Computed values

compound, space group, measured, functional, result
AsCuF6, "R-3, no. 148", -, r2SCAN+rVV10, computed minimum vertical gap between the valence and conduction bands 0.10 eV
Au3AsS3, R3c, -, DFT (r2SCAN), ΔHf -0.12 eV/atom
As6BiP17Sn12Zn12, "C2, no. 5", -, r2SCANh, computed fundamental gap including spin–orbit effects 1.24 eV; mass density 4.99 g/cm^3; energy above the convex hull of competing phases 17 meV atom⁻¹
alpha-CdP2, -, volume 23.07 Å³/atom (diffraction), r2SCANh, volume 23.3 Å^3/atom
CLaO, "C2/m, no. 12", -, r2SCAN+rVV10, mass density 5.43 g/cm^3; cohesive energy Ec 7.08 eV/atom
BaLaSiN3, Cmce, -, r2SCAN+rVV10, ΔHf -1.53 eV/atom
cadmium indium oxide CdIn2O4, "Pnma, no. 62", -, DFT (LDA), G 49 GPa; tensile modulus 135 GPa
cesium calcium hydride Cs7Ca2H11, "I4/mmm, no. 139", -, r2SCAN+rVV10, ΔHf -0.42 eV/atom
magnesium sulfide MgS, "R3m, no. 160", -, HSE06+D3, computed band gap 4.72 eV
calcium indium niobium oxide Ca2InNb3O10, "P21/m, no. 11", -, hybrid DFT (HSE06), computed minimum vertical gap between the valence and conduction bands 1.51 eV; computed fundamental gap including spin–orbit effects 1.50 eV
Ba9F2Hf6O23Sc2, "I4/mmm, no. 139", -, DFT (r2SCAN), net spin moment 0.00 μB/atom
ordered W0.5Mo0.5O3, "P21, no. 4", -, r2SCAN+rVV10, ΔHf -2.21 eV/atom